Computed values

According to DFT-HSE06, ScHf3Nb2 [P-62m, hexagonal] has a calculated band gap Eg of 0.0 eV.

According to DFT-HSE06, MgAg2GeSe4 [I-42m, tetragonal] has a calculated band gap Eg of 1.2 eV.

According to DFT-HSE06, NiSi [Pmmn] (+1.5% shear strain between [010] and [100]) has a calculated band gap Eg of 0.0 eV. Experimentally, unstrained NiSi (Pnma) has a band gap of 0 eV (metallic, no gap).

According to DFT (LDA), Ca2Au2AsP [C2/m, monoclinic] has a calculated band gap Eg of 0.0 eV.

At the HSE06+D3(BJ) level, In3Ga5Se5S3 [P3m1, trigonal] (at a pressure of 4 GPa) shows a calculated band gap Eg of 1.4 eV.

At the DFT-r2SCAN level, LiTe [P-1, triclinic] shows a calculated band gap Eg of 0.3 eV.

At the AM05 level, LaNbO4 [F-43m] shows a calculated band gap Eg of 4.7 eV. In experiments on LaNbO4 (monoclinic fergusonite, C2/c), the band gap is 4.35 eV (powder, UV-vis diffuse reflectance).

At the HSE06+D3(BJ) level, Ga4SnGe3Se4 [Cm] shows a calculated band gap Eg of 0.0 eV.

According to GW (G0W0@r²SCAN), SnSi3 [P-4m2, tetragonal] (uniaxial strain ∥ [100]: +1.5%) has a calculated band gap Eg of 0.8 eV.

According to SCAN, AlB2-type TaB2 [P6/mmm] (+1.2% biaxial strain in the (10-10) plane) has a calculated band gap Eg of 0.0 eV. When unstrained TaB2 (P6/mmm) is measured, the band gap is 0 eV (metallic, no gap).

At the TPSS level, Rb4AuI3 [Cmmm, orthorhombic] shows a calculated band gap Eg of 3.6 eV.

At the DD-RSH-CAM level, LaSAt [C2/m, monoclinic] shows a calculated band gap Eg of 3.6 eV.

At the DD-r²SCANH level, CaSb2S3O [Cm] (on the lattice of CaIn2S3O) shows a calculated band gap Eg of 1.6 eV.

According to TPSS, LaAuOS [Cmme, orthorhombic] has a calculated band gap Eg of 0.9 eV.

At the DFT-HSE06 level, La2TeS [R3m, rhombohedral] shows a calculated band gap Eg of 0.0 eV.

According to DFT-PBEsol, Ta2NbRu [Fm-3m, cubic] has a calculated band gap Eg of 0.0 eV.

At the AM05 level, TiRhAl2 [P4mm, tetragonal] (with the lattice vectors of TiAgAl2) shows a calculated band gap Eg of 0.0 eV.

At the DFT-HSE06 level, MgLa2Y [P4mm] shows a calculated band gap Eg of 0.0 eV.

At the HLE17 level, CdZnSSe [R3m, rhombohedral] (-4.5% uniaxial deformation along [0001], cell otherwise fixed) shows a calculated band gap Eg of 1.8 eV. When Cd0.5Zn0.5S0.5Se0.5 (wurtzite, P63mc) is measured, the band gap is 2.45 eV (film, 300 K, optical transmission).

At the MGGAC level, MgHgS2 [R-3m, rhombohedral] shows a calculated band gap Eg of 2.2 eV.

At the DFT (LDA) level, YNi4Cu [F-43m, cubic] shows a calculated band gap Eg of 0.0 eV.

According to PBE0, MgGe4Se5 [C2/m, monoclinic] has a calculated band gap Eg of 1.3 eV.

According to DFT-HSE06, SrLiN [I4mm, tetragonal] has a calculated band gap Eg of 1.9 eV.

According to DFT-HSE06, YFe2P2 [I4/mmm, tetragonal] (with the lattice vectors of YRu2P2) has a calculated band gap Eg of 0.0 eV.

According to DFT-HSE06, InAl4As4Sb [R3m, rhombohedral] has a calculated band gap Eg of 1.4 eV.

At the mTASK level, SrMg2Ti2O7 [Imm2] (-2% uniaxial strain along [100]) shows a calculated band gap Eg of 3.4 eV.

According to DFT-PBEsol, Zr2CN [R-3m, rhombohedral] has a calculated band gap Eg of 0.0 eV.

At the DFT-PBEsol level, Y2ScInN4 [Cmmm, orthorhombic] shows a calculated band gap Eg of 0.8 eV.

According to LAK, SrLaAgSn [F-43m] has a calculated band gap Eg of 0.0 eV.

According to DFT-r2SCAN, Ga2AlPSb2 [Imm2] (on the lattice of Ga2AlPAs2) has a calculated band gap Eg of 0.6 eV.

At the DFT-HSE06 level, Li2PbGeTeS2Se [Cm, monoclinic] shows a calculated band gap Eg of 2.2 eV.

At the DFT-HSE06 level, TaRu3Al2 [P4/mmm] shows a calculated band gap Eg of 0.0 eV.